crystal	space group	system	method	remark	computed smallest direct gap [eV]	lab value
TlAsF6	R-3	+1.5% biaxial strain parallel to (11-20)	hybrid DFT (HSE06)	-	6.390	-
ScGaAl3N5	Imm2	-	DFT (LDA)	-	2.534	-
pyrite-type PtAs2	-	-	DFT (LDA)	doubtful: the gap is so narrow that the bands may be crossed or inverted	0.861	-
GaAl2N3	P3m1	-	DD-r²SCANH	-	5.033	GaAl2N3 (alloy, P63mc): band gap 4.87 eV (film, optical transmittance and reflectance)
Rb2PbSe2O8	R-3m	-	r²SCAN-L	-	4.039	-
Sc4In3GaO12	P-1	-	vdW-DF-C09	-	3.112	-
orthorhombic ZnGeN2	Pna21	+1.5% biaxial strain in the (001) plane	DFT-PBEsol	-	1.730	unstrained ZnGeN2 (Pna21): band gap 3.2 eV (powder, diffuse reflectance at room temperature)
K2PdCl4	P4/mmm	-	hybrid DFT (HSE06)	-	3.046	optical gap 1.83 eV (single crystal, 8 K, optical absorption)